First-principles data

formula, space group, system, functional, mean atomic volume [Å³ per atom], lab value
O7P2V, P21/c, -1.6% equibiaxial strain in (001), PET-OMat-S (machine-learned potential), 13.2, unstrained O7P2V (P21): volume 12.38 Å³/atom (diffraction)